Simulation summary

DFT (PBE) predicts that marcasite-type RuAs2 (space group Pnnm) (-1.5% uniaxial strain along [010]) (remark: without LO-TO splitting) has an ω_max(Γ) of 299 1/cm.
r2SCAN meta-GGA gives ordered Ta0.2Nb0.8N (space group Amm2) ((001) in-plane biaxial strain of +1.5%) an electronic density of states near the Fermi level (within about 0.2 eV) of 0.057 states/eV per atom, a ΔE vs. the undeformed cell of 11.06 meV per atom and an average of the two in-plane principal stresses (tension taken as positive) of 10.84 GPa.
DFT (PBEsol) predicts that NbNi9Ga2 (space group P4/mmm) has a mean atomic volume of 11.3 A^3/atom.
vdW-DF-cx gives ordered Hf0.5Zr0.5O2 (space group P21/c) a mean atomic volume of 12.7 A^3/atom.
DFT (PBEsol) predicts that AgRu3 (space group Pm-3m) (on the lattice of Ru3Rh) has an electronic density of states near the Fermi level (within about 0.2 eV) of 1.448 states/eV per atom, an average band velocity magnitude at E_F of 3.539 10⁵ m/s, a spin polarization near E_F of 16.86 % and a highest spin moment of any atom of 0.412 μB.
As measured, unstrained CuInO2 (3-layer polytype, R-3m) has a highest zone-centre phonon of 678 cm⁻¹ (powder, Raman). DFT (PBEsol) gives 2H delafossite copper indium oxide ((0001) in-plane biaxial strain of -1%) (remark: without LO-TO splitting) an ω_max(Γ) of 716 1/cm.
SCAN predicts that K2SeOF4 (space group Cmcm) has a m_e* of 2.51 mₑ.
MACE-MPA-0 (machine-learned potential) predicts that LaGaO3 (space group Pm-3m) (remark: without LO-TO splitting) has an ω_max(Γ) of 611 1/cm.